Calculated properties

formula, space group, system, theory, remark, result, experiment
Pb2FeTaO6 (lead ferrotantalate), "P4/mmm, #123", -, PET-OMat-S (machine-learned potential), without LO-TO splitting, top zone-centre optical mode 703 cm^-1, -
Ti, Im-3m, -, GGA-PBE, -, electronic DOS in a window of about ±0.2 eV centered on the Fermi energy 2.325 states/eV per atom; average v_F 2.924 10⁵ m/s, -
ordered Mg0.5Cd0.5S, "R-3m, #166", "(0001) biaxial strain, ε = -1.5%", GGA-PBEsol, -, calculated minimum direct energy gap 1.512 eV, -
ZrSiSe (zirconium silicon selenide), "P4/nmm, #129", -, PW91, -, calculated energy gap 0.0 eV, -
N2OSiTi, "Cc, #9", -, GGA-PBEsol, -, "⟨d_NN⟩ (Ti site, 4-fold coordination) 1.884 Å", -
K2PtC2, P-3m1, +2% biaxial strain in the (0001) plane, GGA-PBEsol, doubtful: the differences between the cells may be largely numerical noise or rounding, electron effective mass 0.23 m_e, -
TiMoAl6, P4/mmm, -, GGA-PBEsol, -, frequency of the lowest Γ-point optical mode (negative values denote imaginary frequencies) 149.9 cm^-1, -
Cd8S5Se3, P3m1, -, HSE06@PBE, -, calculated minimum direct energy gap 1.516 eV, -
Ru3Ni, P-6m2, +2% biaxial strain in the (0001) plane, WC, -, average volume per atom 13 A^3/atom, -
Ge7Si4Sn3, "R3m, #160", "(0001) biaxial strain, ε = +0.5%", GGA-PBE, -, cell length a 4.165 Å; cell length c 71.06 Å; mass density 4.558 g/cm3; mean NN distance 2.480 Å; minimum first-shell distance around Ge 2.413 Å; first-shell Ge bond distance (max.) 2.685 Å, -
B5P6Sc, "P-62m, #189", -, GFN1-xTB (tight binding), -, electronic DOS in a window of about ±0.4 eV centered on the Fermi energy 0.584 states/eV per atom, -
In2Te5 (diindium pentatelluride), "I4/m, #87", -, GGA-PBEsol, without LO-TO splitting, top zone-centre optical mode 188 cm^-1, -
ordered AlP0.5As0.5, "R3m, #160", -, GW (G0W0 from PBE), -, calculated energy gap 2.1 eV, -
Li2SO4 (dilithium sulfate), "Cmcm, #63", -, HSE06@PBE, -, calculated energy gap 8.2 eV, -
K2SrNiN6O12, Fm-3, -, GGA-PBEsol, -, average volume per atom 13 A^3/atom, volume 13.18 Å³/atom (diffraction)
Mo3S5TaTe3, "Pm, #6", -, PBE+D3(BJ), -, minimum first-shell distance around Ta 2.396 Å; first-shell Ta bond distance (max.) 2.396 Å, -
Pb3HfTi2O9, P4/mmm, -, GGA-PBEsol, -, calculated minimum direct energy gap 1.613 eV, -
PbSSeZn, "P3m1, #156", P = 2 GPa, GGA-PBE, -, average volume per atom 28 A^3/atom, -
ordered Cd0.8Hg0.2Se0.4Te0.6, "Imm2, #44", "(100) biaxial strain, ε = +1%", HSE06+D3(BJ), -, calculated energy gap 0.9 eV, -
ordered SnSe0.75S0.25Te, -, 2D form, GGA-PBE, -, calculated energy gap 0.0 eV, -
Sn3N4 (tritin tetranitride), "I-43d, #220", -, r²SCAN, without LO-TO splitting, top zone-centre optical mode 729 cm^-1, -
MnGa2O4 (manganese gallium oxide), "Fd-3m, #227", "ε_[110] = +1.5%, uniaxial", MACE-MPA-0+D3(BJ) (machine-learned potential), -, average volume per atom 11 A^3/atom, -
nickeline (nickel monoarsenide), "P63/mmc, #194", "(0001) biaxial strain, ε = -2.4%", GGA-PBEsol, -, electronic DOS in a window of about ±0.2 eV centered on the Fermi energy 0.534 states/eV per atom, -
Hf2O8SiZr, "P2, #3", -, SCAN, -, electron effective mass 0.92 m_e, -